{"formula": "NaSnF", "sg": "P4/mmm", "xc": "r²SCAN+rVV10", "enthalpy of formation [eV atom⁻¹]": -1.64}
{"formula": "BaCuH", "sg": "R-3m", "xc": "r²SCAN+rVV10", "computed E_gap [eV]": 0.00}
{"formula": "Sc2Ta4O2Se11", "sg": "No. 12", "xc": "r²SCAN+rVV10", "mean atomic volume [Å^3/atom]": 23.4}
{"formula": "Na2Zn(SeO3)2", "sg": "No. 148", "xc": "r²SCAN", "density ρ [g/cm^3]": 4.30, "ΔE vs. competing phases [meV per atom]": 27, "cohesive energy [eV atom⁻¹]": 3.72}
{"formula": "LiNbO3-type magnesium metagermanate", "xc": "r²SCAN+rVV10", "enthalpy of formation [eV atom⁻¹]": -2.34, "lab value": "MgGeO3 (phase not stated): formation enthalpy = -1208.3 kJ/mol, or -2.5046 eV/atom (298 K)"}
{"formula": "cubic palladium disulfide", "xc": "r²SCAN", "enthalpy of formation [eV atom⁻¹]": -0.27, "lab value": "PdS2 (Pbca): formation enthalpy = -0.281 eV/atom (298 K)"}
{"formula": "CaCu2Al2", "sg": "I4/mmm", "case": "wavelength: 555, thickness: 10", "xc": "GGA-PBEsol", "minimum plasma energy over polarizations [eV]": 5.76, "intermediate-to-maximum principal plasma frequency ratio": 1, "reflectance at 555 nm [%]": 70, "negative of the ratio of the real to the imaginary part of the permittivity at 555 nm": 1.03, "perceptual lightness L*": 86, "CIELAB a*": -1}
{"formula": "Ni4PdGaAs", "sg": "No. 123", "xc": "anisotropic Eliashberg theory in PBEsol", "T_c obtained by solving the anisotropic Eliashberg equations [K]": 0.0}
{"formula": "ScZrCoPt", "sg": "F-43m", "xc": "r²SCAN", "mean atomic volume [Å^3/atom]": 17.4}
{"formula": "LiSbS2", "sg": "No. 31", "xc": "HSE", "magnetic moment [μB/atom]": 0.00}
{"formula": "Cs2AgCl", "sg": "No. 123", "xc": "HSE", "computed E_gap [eV]": 0.95}
{"formula": "Hg3HfTe2F6", "sg": "P-3m1", "xc": "HSE", "computed E_g^dir [eV]": 3.49}
{"formula": "CaRuGe", "sg": "No. 129", "xc": "GGA-PBEsol", "electrical resistivity of a square nanowire 8 nm wide at 300 K [μΩ-cm]": 61.2}
{"formula": "Co2Ni3B4", "sg": "Immm", "xc": "r²SCAN", "largest local moment [μ_B]": 0.97, "volume magnetization μ_0M [T]": 0.00, "unsigned degree of spin polarisation at E_F [%]": 0.0, "FM stabilisation energy against the most favourable competing order [meV per magnetic atom]": -4}
{"formula": "CaTiN2", "sg": "I-42d", "xc": "r²SCAN", "mean atomic volume [Å^3/atom]": 14.3, "lab value": "CaTiN2 (Pmmn): volume = 13.41 Å³/atom (293 K, diffraction)"}
{"formula": "LiPd5P", "sg": "No. 123", "xc": "GGA-PBEsol", "minimum eigenvalue of the electron-phonon resistivity tensor ρ_e-ph at 300 K [μΩ-cm]": 12.27, "resistivity anisotropy ρ_max/ρ_min": 1.37, "phonon-limited electrical resistivity at 77 K from the Ziman formula [μΩ-cm]": 2.66, "temperature coefficient of resistivity (TCR) due to electron-phonon scattering at 300 K [% per K]": 0.36, "τ_Drude(300 K) [fs]": 16.5, "PBEsol plasma energy [eV]": 4.45}